Simulation summary

tetragonal cesium superoxide; revPBE; average volume per atom 27.0 Å³ per atom [measured: volume = 24.55 Å³/atom (diffraction)]
calcite-type vanadium borate (R-3c, No. 167), on the r2SCAN+U structure; PBEsol with ACBN0's U's; theoretical VBM–CBM gap 0.46 eV
ClO3PbV (Pnma, No. 62); vdW-DF2; a-axis length 10.495 angstrom; length of lattice vector b 5.414 angstrom; length of lattice vector c 7.409 angstrom [measured: a = 10.022, b = 5.288, c = 7.171 Å (single crystal, 153 K, single-crystal X-ray diffraction, on the paper's own axes)]
B1 lanthanum monoselenide; vdW-DF-cx; average volume per atom 27.5 Å³ per atom [measured: volume = 27.65 Å³/atom (diffraction)]
CoS2 (Pa-3); r²SCAN-L; average volume per atom 14.2 Å³ per atom [measured: volume = 14.16 Å³/atom (295 K, diffraction)]
hübnerite (manganese(II) tungstate); BEEF-vdW; average volume per atom 11.9 Å³ per atom [measured: volume = 11.58 Å³/atom (diffraction)]
alpha-trimanganese tetraoxide; BLYP; spin moment at the Mn site 3.77 μB [measured: ordered moment = 4.34 μB (hausmannite, for Mn, 4.7 K, tetrahedral A site)]
Cu2Rb2S4Ti (P4_2/mcm, No. 132), on the r2SCAN structure; LAK; theoretical VBM–CBM gap 1.92 eV [measured: band gap = 2.19 eV (optical absorption)]
chalcopyrite copper gallium telluride (I-42d, No. 122); SCAN; average volume per atom 26.9 Å³ per atom
rock-salt HfC (Fm-3m); BLYP; a-axis length 4.700 angstrom [measured: a = 4.638 Å]
calcite-type gallium borate; B3LYP; average volume per atom 8.8 Å³ per atom [measured: volume = 8.53 Å³/atom (100 K, diffraction)]
Mn3O8Ta2 (I4_1/a, No. 88); optB88-vdW; heat of formation -2.41 eV atom⁻¹
BaLa2In2Se7 (Pbam), on the r2SCAN+rVV10 structure; G₀W₀@PBE; theoretical VBM–CBM gap 1.64 eV
bismuth copper oxyselenide (P4/nmm, No. 129); AM05; elastic modulus C33 96.9 GPa; elastic modulus C44 31.3 GPa; elastic modulus C66 44.9 GPa
Ba2EuSbO6 (Fm-3m), on the r2SCAN+rVV10 structure; HSE06 hybrid DFT (remark: on the structure from r²SCAN+rVV10, of the electrons alone, at long wavelengths); refractive index n 1.97; linear birefringence 0.000
B1 sodium fluoride; DFT (PBE); elastic modulus C33 90.3 GPa; elastic modulus C44 26.8 GPa; elastic modulus C66 26.8 GPa [measured: C44 = 28.99 GPa (NaCl structure, single crystal, 4.2 K, adiabatic)]
silver antimonate (Fd-3m, No. 227); BLYP; heat of formation -0.93 eV atom⁻¹
MgCu2-type Ni2Sc; r²SCANh; magnetic moment per atom 0.03 μ_B/atom
orthorhombic Ag8GeS6; r²SCAN+D4; average volume per atom 19.7 Å³ per atom [measured: volume = 19.99 Å³/atom (diffraction)]
potassium trimolybdate (C2/c, No. 15); revPBE (remark: it relaxed far from the starting structure); a-axis length 14.401 angstrom; length of lattice vector b 9.160 angstrom; length of lattice vector c 8.960 angstrom; unit-cell angle β 97.88 deg
monoclinic sodium antimony disulfide, on the r2SCAN structure; G₀W₀@PBE; theoretical E_g^dir 1.82 eV [measured: NaSbS2 (alloy, Fm-3m): smallest direct gap = 2.0 eV (film, optical absorption)]
Ba3Dy2P4S16 (Pbcn, No. 60); vdW-DF3-opt2; heat of formation -1.25 eV atom⁻¹
dinickel boride (I4/mcm, No. 140); AM05; heat of formation -0.37 eV atom⁻¹ [measured: formation enthalpy = -63.8 kJ/mol (tetragonal, 298 K)]
Lu5Si3 (P6_3/mcm, No. 193); revPBE+D3; average volume per atom 21.4 Å³ per atom [measured: volume = 22.35 Å³/atom (diffraction)]